We ran MACE-MPA-0 (machine-learned potential) on CuCo2Ni (P4/mmm) and found that its K_0 is 189 GPa. Experiment gives AlAs (F-43m) a bulk modulus of 74 GPa (X-ray diffraction in a diamond anvil cell). When wurtzite AlAs (P63mc) is calculated with PBE+D3, the K_0 is 71 GPa.